Sr5Mn5O13 (P4/m) by r²SCAN+U -> m*_DOS (electrons) 2.4 m_e, effective density of states in the conduction band at 300 K 9.5e+19 per cm³, energy difference from the first conduction band to the next with the same spin 0.38 eV, hole mass 2.5 m_e, m*_DOS,h 4.8 m_e, 300 K effective density of valence-band states NV 2.7e+20 per cm³
RbMnGaF6 (P312) by r²SCAN+U -> band-gap shift per unit pressure 3.4 meV/GPa, calculated dE_g/d ln V -0.11 eV, calculated direct band gap deformation potential ∂Eg,dir/∂ln V -0.15 eV, log-log slope of magnetic moment versus volume 0.00, modulus of hydrostatic compression 32.6 GPa
Zr4MoPd3 (No. 123) by r2SCAN -> heat of formation -0.48 eV per atom
MgZn2Ga (Cmcm) by r2SCAN -> absolute value of the nuclear quadrupole coupling constant of zinc 6.37 MHz, highest nuclear quadrupole resonance frequency of zinc 1.83 MHz, EFG tensor eigenvalue Vzz for Ga -1.89 ×10²¹ V/m², quadrupole asymmetry parameter for gallium 0.71, absolute value of the nuclear quadrupole coupling constant of gallium 7.83 MHz, highest nuclear quadrupole resonance frequency of gallium 4.23 MHz
Sr4ZnIr3O12 (No. 2) by r2SCAN -> EFG tensor eigenvalue Vzz for Zn 0.59 ×10²¹ V/m², quadrupole asymmetry parameter for zinc 0.85, absolute value of the nuclear quadrupole coupling constant of zinc 1.74 MHz, highest nuclear quadrupole resonance frequency of zinc 0.472 MHz
GdFe2Si2 (No. 139) by r2SCAN -> lightness (L*) 73, CIE 1976 a* coordinate 1, b* value 4, CIELAB chroma 5
Ca3Pd2Sb4 (No. 12) by r²SCAN+rVV10 -> volume-normalized absorption cross section of a small nanosphere in water (400–700 nm) 16 μm²/μm³, volume-normalized absorption cross section of a small nanosphere in water (700–1350 nm) 5.7 μm²/μm³
C4H7I2NS2 (Cc) by r²SCAN+rVV10 -> mean atomic volume 14.7 Å³ per atom [lab value: volume = 15.58 Å³/atom (293 K, diffraction)]
AgSnSeF (P4/nmm) by HSE06 -> calculated energy gap 1.64 eV
Ba3Pb5 (No. 63) by r2SCAN -> heat of formation -0.68 eV per atom
LaRhAu2 (No. 139) by r2SCAN -> electronic density of states N(EF) with SO coupling 0.19 per eV per atom
Y4AsS3 (No. 221) by r2SCAN -> partial DOS of Y 4d states at EF per eV and Y atom 0.65, partial DOS of As 4s states at EF per eV and As atom 0.004, partial DOS of As 4p states at EF per eV and As atom 0.10, partial DOS of S 3p states at EF per eV and S atom 0.068
FeIr3Al4 (No. 139) by r2SCAN -> Re(ε) at 633 nm 5.1, imaginary relative permittivity (2nk) at 633 nm 14
Rb2Co3Se4 (No. 69) by r²SCAN+rVV10 shifted to the HSE06 gap -> n(0) 2.61, electronic dielectric constant 6.84, n at 589 nm 3.02, long-wavelength birefringence 0.275, birefringence Δn at 589 nm 0.477, direct absorption onset at α = 1 μm⁻¹ 2.46 eV
MgTiCuIn (No. 99) by r2SCAN -> highest nuclear quadrupole resonance frequency of indium 18.1 MHz
LaAgO3 (Pbcm) by r2SCAN -> mean atomic volume 15.0 Å³ per atom
Rb6Br5 (C2/m) by r²SCAN+rVV10 -> N(EF) 0.040 per eV per atom
CoAl2Cl8 (C2/c) by r²SCAN+U+rVV10 -> formation energy relative to the convex hull 28 meV per atom, theoretical density 2.42 g cm⁻³
Ni(NH3)4(NO2)2 (C2/m) by r²SCAN+U+rVV10 -> opposite-spin valence band edge below the VBM 1.08 eV, CBM offset between the two spin channels 0.07 eV
indium orthotantalate (No. 109) by r2SCAN -> band-gap shift per unit pressure 13.1 meV/GPa, calculated dE_g/d ln V -2.75 eV, calculated direct band gap deformation potential ∂Eg,dir/∂ln V -2.75 eV, modulus of hydrostatic compression 211 GPa [lab value: InTaO4 (wolframite, P2/c): bulk modulus = 179 GPa]
BaRhBiAs (P4/nmm) by r²SCAN+rVV10 -> mean atomic volume 27.4 Å³ per atom
Cd2SnCl8 (No. 121) by r²SCAN+rVV10 -> valence-band separation Ev1 − Ev2 0.00 eV
Ba11Cd6Sb12 (No. 12) by r²SCAN+rVV10 -> electron m* (∥ b) 0.20 m_e, electron effective mass along a direction 7° from [001] 0.39 m_e, me* at 7° from the (100) plane normal 1.8 m_e
MoOs3 (No. 194) by r2SCAN -> unscreened free-electron (Drude) plasma energy 6.60 eV, minimum unscreened ħω_p over polarizations 5.28 eV, lowest plasmon energy 13.10 eV, percentage of solar radiation absorbed by an opaque slab 36 %, T_vis of a 10 nm film 19 %, width of the energy range where the principal components of Re ε differ in sign 0.00 eV
Ba2LaGeSe5 (No. 36) by r²SCAN+rVV10 -> EFG tensor eigenvalue Vzz for La 5.44 ×10²¹ V/m², quadrupole asymmetry parameter for lanthanum 0.12, absolute value of the nuclear quadrupole coupling constant of lanthanum 27.1 MHz, highest nuclear quadrupole resonance frequency of lanthanum 5.80 MHz, EFG tensor eigenvalue Vzz for Ge -8.48 ×10²¹ V/m², quadrupole asymmetry parameter for germanium 0.42
Cu6AlSi (No. 123) by r2SCAN -> unscreened free-electron (Drude) plasma energy 7.61 eV, minimum unscreened ħω_p over polarizations 7.22 eV, lowest plasmon energy 18.08 eV, LSPR quality factor −ε′/ε″ (λ = 633 nm) 1.1, percentage of solar radiation absorbed by an opaque slab 26 %, T_vis of a 10 nm film 38 %
CsPaI6 (No. 166) by r²SCAN+rVV10 -> mean atomic volume 47.4 Å³ per atom
CdZnO2 (No. 156) by r2SCAN -> electron band mass 0.14 m_e
C18H10Cl2N2O2 (P-1) by r²SCAN+rVV10 -> dNN(H–N) 1.03 Å, dNN(C–H) 1.08 Å, dNN(C–O) 1.24 Å, shortest C–C bond length 1.38 Å, dNN(C–N) 1.38 Å, dNN(C–Cl) 1.74 Å
Sc6Ru5Au (No. 71) by r2SCAN -> C44 53.4 GPa, C55 82.9 GPa, C66 53.0 GPa
Rb3HoAc2Te6 (No. 12) by r²SCAN+rVV10 -> heat of formation -1.71 eV per atom
BaSr2CaPt (P4/mmm) by r2SCAN -> average Ba Bader charge 0.95 e, average Sr Bader charge 1.09 e, average Ca Bader charge -0.99 e, average Pt Bader charge -2.15 e